{"compound": "Zr2N2S", "space_group": "P-3m1", "system": "-0.8% [0001] uniaxial strain", "experiment": "unstrained Zr2N2S (P-3m1): volume 14.43 Å³/atom (diffraction)", "method": "DFT-PBEsol", "volume [Å³/atom]": 14.2}
{"compound": "MgZnHfTiN4", "space_group": "P2/m", "system": "-1.2% biaxial strain in the (001) plane", "method": "DFT-PBEsol", "remark": "without LO-TO splitting", "highest zone-center phonon frequency [cm-1]": 699}
{"compound": "SnSbAs2", "space_group": "Cm", "method": "DFT (LDA)", "volume [Å³/atom]": 24.1}
{"compound": "ordered Mg0.5Zn0.5Te", "space_group": "P-4m2", "system": "-1.2% [001] uniaxial strain", "method": "TM", "volume [Å³/atom]": 30.3}
{"compound": "Sn2As2Te5", "space_group": "P-3m1", "system": "+2% biaxial strain in the (0001) plane, other dimensions held", "method": "revPBE0", "remark": "doubtful", "calculated band gap [eV]": 0.77}
{"compound": "LaNi2Mg", "space_group": "R-3m", "system": "in the unit cell of LaNi2In", "method": "DFT (r2SCAN)", "density of states within about 0.2 eV of the Fermi level [states/eV per atom]": 0.612, "mean Fermi velocity [10⁵ m/s]": 3.574, "Drude plasma energy (mean over directions) [eV]": 3.690, "Drude plasma energy (in the basal plane) [eV]": 4.166, "resistivity times mean free path, ρλ (mean over directions) [10⁻¹⁶ Ω m²]": 16.12, "resistivity times mean free path, ρλ (in the basal plane) [10⁻¹⁶ Ω m²]": 13.25}
{"compound": "B2PAs", "space_group": "I-42d", "system": "(100)-plane biaxial strain: -0.8%", "method": "DFT-PBEsol", "volume [Å³/atom]": 12.4}
{"compound": "Ni9GaGe2", "space_group": "P-3m1", "method": "HISS", "remark": "doubtful", "energy of mixing from Ni3Ge and Ni3Ga in the Pm-3m structure [meV/atom]": -73.13}
{"compound": "K3InBr4", "space_group": "I4/mmm", "method": "r2SCAN+SOC", "mean electron effective mass [m_e]": 0.43}
{"compound": "HfRuTe", "space_group": "F-43m", "method": "DFT-PBEsol", "remark": "doubtful: the gap is so narrow that the bands may be inverted", "hole mass (harmonic mean over directions) [m_e]": 0.276}
{"compound": "K3ScCl6", "space_group": "R-3", "method": "HSE06+BSE", "binding energy of the lowest direct exciton [eV]": 2.350, "energy of the lowest bright exciton [eV]": 3.895, "refractive index at 589 nm with excitons": 1.759}
{"compound": "CaSnTe2", "space_group": "P4/mmm", "method": "DFT (LDA)", "mean electron effective mass [m_e]": 0.10}
{"compound": "ZnInGaSe4", "space_group": "I-4", "method": "N12", "longitudinal speed of sound in a polycrystal [km/s]": 3.555, "transverse speed of sound in a polycrystal [km/s]": 2.053, "elastic Debye temperature [K]": 231.0}
{"compound": "Rb2LiBi", "space_group": "Cmcm", "method": "SCAN", "volume [Å³/atom]": 41.3}
{"compound": "strontium zinc oxide (SrZnO2)", "space_group": "R-3m", "system": "(10-10)-plane biaxial strain: -2%", "experiment": "SrZnO2 (Pnma): band gap 3.95 eV (nanostructure, optical absorption edge)", "method": "hybrid DFT (HSE06)", "calculated smallest direct gap [eV]": 4.554}
{"compound": "antifluorite dimagnesium carbide", "system": "(110)-plane biaxial strain: +1.5%", "method": "AK13", "mean electronic relative permittivity": 8.107, "long-wavelength refractive index (mean over directions)": 2.847}
{"compound": "YAlO2S", "space_group": "P4mm", "method": "HISS", "remark": "doubtful", "hole mass (harmonic mean over directions) [m_e]": 0.783}
{"compound": "LiTiPtIn", "space_group": "F-43m", "method": "LMBJ", "hole mass (harmonic mean over directions) [m_e]": 1.136}
{"compound": "Ba4SSe3", "space_group": "P4/mmm", "method": "DFT (LDA)", "bulk modulus [GPa]": 45}
{"compound": "Li2AgBiBr6", "space_group": "R3", "system": "+3% biaxial strain in the (0001) plane", "method": "r2SCAN+D3(BJ)", "energy relative to the unstrained cell [meV/atom]": 6.298, "mean in-plane stress, positive in tension [GPa]": 1.208}
{"compound": "BiNO2F6", "space_group": "Cmmm", "system": "at 3 GPa", "method": "PBEsol+D3(BJ)", "lowest optical phonon at the zone centre (negative if imaginary) [cm⁻¹]": -67.71}
{"compound": "Cs2PoCl6", "space_group": "Fm-3m", "method": "DFT-PBEsol", "volume [Å³/atom]": 32.4}
{"compound": "Ga5N4P", "space_group": "R3m", "method": "PET-MAD-S 1.6 (machine-learned potential)", "remark": "without LO-TO splitting", "highest zone-center phonon frequency [cm-1]": 692}
{"compound": "InAl4N5", "space_group": "I-4", "method": "DFT (LDA)", "volume [Å³/atom]": 11.1}